Calculations on InCu2BS4 [I-4, no. 82] with an optimally tuned hybrid (PBE-based, with a spin-orbit correction) yield a theoretical energy difference ΔEg between the smallest direct and fundamental band gaps using the optimally tuned (OT) hybrid of 0.05 eV. Calculations on Hg3BO7P [Pna21, no. 33] with DD-r2SCANH with spin-orbit coupling yield a DD-r2SCANH minimum direct gap minus fundamental gap of 0.20 eV. With r2SCAN+U, we obtain for Mn3SiO4F2 [Pnma] a ρ_calc of 4.05 g/cc and an energy relative to competing phases of -18 meV per atom. With r2SCAN, we obtain for a neutral Mn vacancy in Mn2Ni5Ge [Pbam] (Mn-rich) a defect formation energy of 2.0 eV. Calculations on Ga2Fe8Sc6B32O [Cm, no. 8] (spin-paired calculation) with r2SCAN yield an E_f of -0.4 eV per atom. With r2SCAN+rVV10, we obtain for the (100) surface of MgZn4Te5 [I-4m2] a surface energy σ of 0.4 J/m^2. Calculations on GaZn2PN4 [I-4, no. 82] with r2SCAN+rVV10 yield a net magnetic moment μ of 0.0 Bohr magnetons per atom. Calculations on Zn16Si8O31Te [P1] with r2SCANh yield a theoretical band-gap energy (incl. SOC) of 2.35 eV, a ρ_calc of 4.82 g/cc and an energy relative to competing phases of 91 meV per atom. With HSE06, as a correction to r2SCAN, we obtain for a (111) slab of Dy2O3 [Ia-3, no. 206] (remark: 4f levels left out) an EA (HSE06) of 1.42 eV and a HSE06 ionization potential of the most stable surface of 6.91 eV. Calculations on MoTaSe2S2 [P-6m2, no. 187] with r2SCAN+D4 (remark: the magnetic order is undecided) yield a net magnetic moment μ of 0.1 Bohr magnetons per atom. With r2SCAN, we obtain for AgSi15B8P8 [C2] an E_f of -0.1 eV per atom. With r2SCAN, we obtain for the (010) surface of PbZrO4 [P2/c] a surface energy σ of 1.0 J/m^2. With HSEsol, we obtain for PbCd3Zn8Te12 [P1] a volume per atom of 31 Å3/atom. With r2SCAN+U, we obtain for Ti7HfSr8O24 [I4mm, no. 107] a ρ_calc of 5.43 g/cc and an energy relative to competing phases of 10 meV per atom. Calculations on Sn2Rh [I4/mcm, no. 140] with r2SCAN+rVV10 yield a bulk elastic modulus of 128 GPa. Calculations on a (11-26) slab of Zn3Au6Sr2 [R-3c, no. 167] with r2SCAN yield an adsorption energy of the undissociated H2O molecule with the r²SCAN meta-GGA of -0.79 eV. With r2SCAN+rVV10, we obtain for InZn2AgS4 [I-42m, no. 121] a volume per atom of 22 Å3/atom. With r2SCAN, we obtain for the (100) surface of Ni7Si [Fm-3m] a surface energy σ of 2.5 J/m^2. Calculations on CdGa4P4S [R3m] with the study of doping limits (r2SCAN, against HSE06's band edges) yield an n-type doping limit below the conduction band minimum of 0.431 eV and a p-type pinning level E_pin − E_VBM of 0.14 eV. With an optimally tuned hybrid with spin-orbit coupling, we obtain for CuSrSeF [P4/nmm, no. 129] a theoretical energy band gap of 2.8 eV. Measurements on CuSrSeF (P4/nmm) find a band gap of 2.8 eV (film, UV-vis-NIR optical transmission). Calculations on SrBa2TeO6 [C2/m, no. 12] with HSE06 yield a theoretical energy band gap of 5.3 eV. Calculations on AlPrCaO4 [Cmcm, no. 63] with r2SCAN yield a volume per atom of 12 Å3/atom. Calculations on AuLi2Sb [F-43m, no. 216] (compare: elements) with PBEsol yield a GGA-PBEsol atomic volume of 17.23 Å3/atom and an E_f (PBEsol) of -0.552 eV per atom. Experimentally, it has a volume of 16.71 Å³/atom (diffraction). With r2SCAN+rVV10, we obtain for TiNa2TeO6 [R3, no. 146] a theoretical energy band gap of 3.2 eV.